| formula | symmetry | method | result | measured |
|---|---|---|---|---|
| tetragonal TiNiRhIn | I-4m2, No. 119 | DFT-r2SCAN | plasma frequency 1.91 eV; rms Fermi velocity 2.57 ×10⁵ m/s; resistivity times mean free path 38.0 ×10⁻¹⁶ Ω m²; lowest plasma frequency 1.56 eV; highest plasma frequency 2.46 eV; resistivity times mean free path along best axis 24.7 ×10⁻¹⁶ Ω m² | - |
| TmHg | Pm-3m | DFT-r2SCAN | volume 24.1 Å³ per atom | volume 23.96 Å³/atom (diffraction) |
| Na2Cu(OH)4 | Pna2_1 | DFT-r2SCAN | elastic constant (C11) 68.2 GPa; elastic constant (C12) 26.3 GPa; elastic constant (C13) 20.5 GPa; elastic constant (C22) 64.1 GPa; elastic constant (C23) 21.4 GPa; elastic constant (C33) 101 GPa | - |
| monoclinic RbCuRhCl$_{6}$ | C2, No. 5 | r2SCAN+U+rVV10 | site moments (Cu) 0.60 μB | - |
| SnTcBr6 | C2/m | r2SCAN+rVV10 | electron mass (at 7° from c) 0.96 m_e; electron mass (at 7° from the normal to the bc plane) 2.1 m_e; electron mass (along b) 8.9 m_e | - |
| monoclinic Pa$_{2}$Br$_{8}$Cl | C2/m, No. 12 | r2SCAN+rVV10 | nearest neighbours (Pa–Br) 2.66 Å; nearest neighbours (Pa–Cl) 2.78 Å | - |
| triclinic C$_{12}$H$_{10}$Cl$_{2}$N$_{2}$O$_{4}$Pd | P-1, No. 2 | r2SCAN+rVV10 | gap slope with pressure -161 meV/GPa; calculated gap slope with log volume 1.95 eV; calculated least direct gap slope with log volume 1.33 eV; hydrostatic bulk modulus 12.1 GPa | - |
| cubic Ca$_{12}$Cu$_{6}$In | Im-3, No. 204 | DFT-r2SCAN | states at the Fermi level 0.76 per eV per atom | - |
| tetragonal Y$_{2}$HfPt$_{2}$ | P4/mbm, No. 127 | DFT-r2SCAN | mean Bader charge (Y) 1.65 e; mean Bader charge (Hf) 0.94 e; mean Bader charge (Pt) -2.12 e | - |
| tetragonal SrLaAlO$_{4}$ | I4mm, No. 107 | DFT-r2SCAN | bulk over shear modulus 1.79; longitudinal sound speed 6.88 km/s; transverse sound speed 3.89 km/s; mean sound speed 4.33 km/s; Debye temperature 553 K; minimum lattice thermal conductivity 1.5 W/(m K) | - |
| monoclinic Zr$_{2}$AlGe | P2$_{1}$/m, No. 11 | DFT-r2SCAN | permittivity at 633 nm (ε1) 6.4; permittivity at 633 nm (ε2) 17 | - |
| monoclinic Ba$_{2}$In(OH)$_{7}$ | C2/c, No. 15 | DFT-r2SCAN | calculated least direct gap 4.38 eV | - |
| AlBi2Hf3Zr3 | P-62m | DFT-r2SCAN | mean Bader basin volume (Hf) 19.5 Å³; mean Bader basin volume (Zr) 19.1 Å³; mean Bader basin volume (Al) 21.9 Å³; mean Bader basin volume (Bi) 33.1 Å³ | - |
| tetragonal Ba$_{2}$Pt$_{4}$In$_{3}$Ge | P-4m2, No. 115 | DFT-r2SCAN | absorption of a small sphere in water (400 to 700 nm) 27 μm²/μm³; absorption of a small sphere in water (700 to 1350 nm) 4.9 μm²/μm³ | - |
| RuBrF4 | P1 | r2SCAN+rVV10 | formation energy -1.59 eV per atom | - |
| BaCuAl | Pnma | DFT-r2SCAN | nearest neighbours (Cu–Al) 2.47 Å; nearest neighbours (Ba–Cu) 3.07 Å | - |